DFT results

PBE predicts that ordered Sn₀.₅Ge₀.₅ (Imm2) has a V/N of 30.0 A^3/atom.
PBE gives TaAsP (Cm) a V/N of 17.2 A^3/atom.
PET-OMAD-S (machine-learned potential) predicts that CsRb3Cl2Br2 (I4/mmm) has a V/N of 39.3 A^3/atom.
PET-OMAD-S (machine-learned potential) gives ordered In₀.₂₅Ga₀.₇₅Sb (P4̄3m) a V/N of 30.0 A^3/atom.
PBE gives TaN (P6₃/mmc) a V/N of 10.9 A^3/atom. Experiment gives it a volume of 9.89 Å³/atom (diffraction).
MACE-MPA-0 (machine-learned potential) gives TiFeCo₂ (Fm3̄m) a V/N of 12.3 A^3/atom.
PBEsol predicts that ZnSiN2 (R3m) has a V/N of 10.5 A^3/atom.
PBE gives Ba₂SrTi₃O₉ (Cmmm) a V/N of 12.8 A^3/atom.
MACE-MPA-0 (machine-learned potential) gives ordered Sn₀.₂₅Ge₀.₇₅O₂ (C2) a V/N of 17.3 A^3/atom.
PBE gives GeSiN₂O (Cm) a V/N of 13.1 A^3/atom.
PBE+D3(BJ) predicts that K₄Zn₃CdO₆ (P1) has a V/N of 16.0 A^3/atom.
PBEsol predicts that rock-salt ScN has a V/N of 11.1 A^3/atom. When it is measured, the volume is 11.46 Å³/atom (diffraction).
PBE predicts that GaYO₃ (R3̄c) has a V/N of 11.4 A^3/atom.
MACE-MPA-0 (machine-learned potential) predicts that rock-salt BaSe (Fm3̄m) has a V/N of 37.1 A^3/atom. When it is measured, the volume is 35.94 Å³/atom (diffraction).
GFN1-xTB (tight binding) predicts that B₃PN₂ (Cmc2₁) has a V/N of 7.7 A^3/atom.
PBE+D3(BJ) gives AgInI₄ (P2/m) a V/N of 34.7 A^3/atom.